First-principles data

Crystal & Space group & Theory & Remark & K$_0$ [GPa] & experiment \\
\hline
Ga₄TeSeS₂ & Pm, monoclinic & DFT-LDA & doubtful: it relaxed to a cell whose proportions differ from the given one's by over 8% & 28 & - \\
Si$_6$C$_3$Sn$_2$Ge & No. 8 & MACE-MPA-0 (machine-learned potential) & - & 91 & - \\
zinc-blende CdTe & F-43m & PET-MAD-S 1.6 (machine-learned potential) & - & 37 & bulk modulus = 42.4 GPa \\
Sc$_5$AlN$_6$ & No. 12 & GGA-PBE & - & 203 & - \\
Si$_3$Ge$_5$ & No. 215 & AM05 & - & 76 & - \\
HfSnS4 & Pc & GGA-PBEsol & - & 87 & - \\
BaSr & Pm-3m & GGA-PBE & - & 10 & - \\
HgZnSeTe & No. 160 & Stillinger-Weber (force field) & - & 53 & - \\